How well do first-principles methods describe A15 Ta3Au (Pm-3n)?

Band gap. Calculations give 0.00 eV with vdW-DF-cx, 0.00 eV with SCAN, 0.00 eV with PBEsol, 0.00 eV with LDA, 0.00 eV with rMS-RPBEl, 0.00 eV with AM05, 0.00 eV with LDA (VWN), 0.00 eV with r2SCAN, 0.00 eV with PBEsol+SOC, 0.00 eV with TPSS, 0.00 eV with PBE, 0.00 eV with TM, 0.00 eV with WC and 0.00 eV with HSE06. Experiment gives 0 eV (A15, a metal, no gap).

Volume. Calculations give 18.06 Å³/atom with SevenNet-l3i5 (machine-learned potential), 17.87 Å³/atom with optB88-vdW, 17.42 Å³/atom with OFR2, 17.61 Å³/atom with r²SCAN+SOC, 17.72 Å³/atom with HSE06, 18.07 Å³/atom with SevenNet-0 (machine-learned potential), 17.93 Å³/atom with PET-OMat-S (machine-learned potential), 17.68 Å³/atom with r2SCAN, 17.67 Å³/atom with rev-vdW-DF2, 17.34 Å³/atom with PBEsol, 17.4 Å³/atom with WC, 16.93 Å³/atom with LDA, 17.97 Å³/atom with PBE and 17.11 Å³/atom with SCAN+rVV10. Experiment gives 17.78 Å³/atom (diffraction).

Lattice constant a. Calculations give 5.237 Å with PBE, 5.21 Å with r2SCAN and 5.176 Å with PBEsol. In the lab it is 5.222 Å (Cr3Si type), 5.224 Å (A15) and 5.22 Å (diffraction).